compound & symmetry & case & method & remark & result & observed \\
\hline
AgCoF$_4$ & P2/m & zinc on the cobalt site, 1 out of 4 & HSE06 & - & net magnetic moment of the simulation cell (spin only) 3 μ_B; max. atomic spin moment m$_s$ 3.267 μ_B & - \\
ordered Mg$_{0.6}$Zn$_{0.4}$S$_{0.2}$Te$_{0.8}$ & Cm & - & PBEsol & - & lattice parameter a 7.482 Å; lattice constant b 4.333 Å; cell parameter along the c axis 18.09 Å; mass density 4.267 g/cm3; mean nearest-neighbour distance 2.620 Å; avg. distance from Zn to its 4 NNs 2.602 Å & - \\
SrFeRuO6 & P312 & - & r²SCAN & doubtful: the gap is so narrow that the bands may be inverted & directional harmonic mean hole mass ⟨1/m$_h$*⟩⁻¹ 3.368 m_e & - \\
NbW & Cmmm & (010) surface, 6.8 Å film & r²SCAN & - & density of electronic states g(E) within roughly 0.2 eV on either side of the Fermi level 0.934 states/eV per atom & - \\
CoTeO3 & Pnma & (001) surface, 7.9 Å film & r²SCAN & not the ground state & γ$_{surf}$ 0.6 J/m² & - \\
Ni8Al & I4/mmm & (001) surface, 3.5 Å film & optPBE-vdW & - & density of electronic states g(E) within roughly 0.2 eV on either side of the Fermi level 1.628 states/eV per atom; spin polarization P close to the Fermi level -68.78 %; max. atomic spin moment m$_s$ 0.533 μ_B & - \\
M-type LuTaO$_4$ & C2/c & iron on the tantalum site, 1 out of 4 & PBEsol & - & calculated gap between the highest occupied and lowest unoccupied levels 0.712 eV & - \\
beta-GaSe & P6$_3$/mmc & iron on the selenium site, 1 out of 16 & rVV10 & doubtful & substitutional energy 3.8 eV & - \\
V$_6$MnCo & P4/mmm & neutral cobalt-site vacancy, 32-atom supercell, referenced to the pure elements & r²SCAN & - & formation energy E$_f$ 3.8 eV & - \\
post-perovskite MgGeO$_3$ & - & indium on the germanium site, 8.33% In substitution & HSE06 & - & calculated widest gap in the density of states around E$_F$ 4.017 eV; calculated gap between the highest occupied and lowest unoccupied levels 0.170 eV; net magnetic moment of the simulation cell (spin only) 1 μ_B; max. atomic spin moment m$_s$ 0.163 μ_B & undoped MgGeO3 (Pbca): optical gap = 5.68 eV (polycrystal, 295 K, diffuse reflectance) \\
ZrCo$_3$B$_2$ & R$\bar{3}$m & titanium on the zirconium site (site 1 of 2), 1 out of 6 & LDA & doubtful: it includes the strain energy of another functional's geometry & substitutional energy 0.2 eV & - \\
CrAs$_2$ (010) & Cmc2$_1$ & t$_{film}$ = 11.3 Å & PET-OMat-S (machine-learned potential) & - & γ$_{surf}$ 0.7 J/m² & - \\
SnPb$_3$ & I$\bar{4}$2d & - & PBEsol+SOC & - & E$_{form}$ 0.1 eV atom⁻¹ & - \\
Sc$_3$PtGa$_5$ (10$\bar{1}$0) & P$\bar{6}$2m & t$_{film}$ = 17.2 Å & PBEsol & - & γ$_{surf}$ 1.6 J/m² & - \\
HfZr$_6$In & P4/mmm & neutral zirconium-site vacancy (next to 4 In and 8 Zr), 32-atom host supercell & r²SCAN & - & density of electronic states g(E) within roughly 0.4 eV on either side of the Fermi level 1.141 states/eV per atom & - \\
Sc6Ga2N & Fm-3m & Hg substituting for Ga, 1 in 8 & PBEsol & - & density of electronic states g(E) within roughly 0.4 eV on either side of the Fermi level 0.806 states/eV per atom & - \\
K$_3$InCl$_6$ & R$\bar{3}$ & neutral potassium-site vacancy (site 2 of 2), 30-atom host supercell & PBEsol & - & net magnetic moment of the simulation cell (spin only) 1 μ_B; max. atomic spin moment m$_s$ 0.126 μ_B & - \\
MgBePbGeP$_4$ & I$\bar{4}$ & - & GLLB-SC & - & directional harmonic mean hole mass ⟨1/m$_h$*⟩⁻¹ 0.252 m_e & - \\
Fe6Co2PdNi3 & P2/m & Al substituting for Co, 1 in 4 & PBEsol & - & lattice parameter a 5.061 Å; lattice constant b 3.524 Å; cell parameter along the c axis 8.014 Å; ⟨d$_{NN}$⟩ (dopant site, 12-fold coordination) 2.558 Å; change in average atomic volume 0.660 % & - \\
YNi$_6$Ge$_6$ & P6/mmm & - & PBEsol & without LO-TO splitting & highest Γ-point phonon frequency 326 cm⁻¹ & - \\
MgTiAuAg (110) & F$\bar{4}$3m & t$_{film}$ = 11.4 Å & r²SCAN & - & mean nearest-neighbour distance 2.740 Å; distance between the top and bottom atomic planes of the slab 9.354 Å; shortest interatomic distance d$_{min}$ 2.673 Å & - \\
Ti$_3$AlC & R$\bar{3}$m & selenium on the carbon site, 1 out of 7 & SG4 & - & density of electronic states g(E) within roughly 0.4 eV on either side of the Fermi level 0.836 states/eV per atom & - \\
As2Se3 & - & Si substituting for As (6-fold site) in a sheet, 25% Si & r²SCAN & doubtful & work function Φ 4.3 eV & - \\
Na$_3$WO$_3$F$_3$ & R3 & neutral sodium-site vacancy (site 2 of 3), 30-atom host supercell & v2-sregTM & - & net magnetic moment of the simulation cell (spin only) 1 μ_B; max. atomic spin moment m$_s$ 0.163 μ_B & - \\
ordered Hf$_{0.5}$Zr$_{0.5}$GeAs & P4mm & antimony on the arsenic site (5-fold site), 1 out of 8 & optB88-vdW & - & density of electronic states g(E) within roughly 0.4 eV on either side of the Fermi level 0.350 states/eV per atom & - \\
ScS & P6$_3$/mmc & - & rev-vdW-DF2 & - & density of electronic states g(E) within roughly 0.2 eV on either side of the Fermi level 0.586 states/eV per atom; mean carrier speed at the Fermi energy 4.038 10⁵ m/s & - \\
Nb$_4$Au (100) & C2/m & t$_{film}$ = 13.4 Å & PET-MAD-S 1.6 (machine-learned potential) & - & γ$_{surf}$ 3.3 J/m² & - \\
MoCoNi2Si5 & I-4m2 & (100) surface, 7.5 Å film & LDA & - & density of electronic states g(E) within roughly 0.2 eV on either side of the Fermi level 0.559 states/eV per atom & - \\
ScZr$_3$In$_3$ & - & thin (0001)-oriented layer, thickness ≈ 12 Å, indices referred to the ordered cell & HISS & - & work function Φ 3.9 eV & - \\
Cu$_2$SnS$_3$ (010) & Fdd2 & t$_{film}$ = 17.1 Å & PBEsol & - & γ$_{surf}$ 0.5 J/m² & - \\
Rh$_5$Sn (010) & C2/m & t$_{film}$ = 5.8 Å & LDA & - & calculated E$_{gap}$ 0.0 eV & - \\
LiAuP$_2$ (010) & C2/m & t$_{film}$ = 4.8 Å & HSE06 & - & calculated E$_{gap}$ 1.9 eV & - \\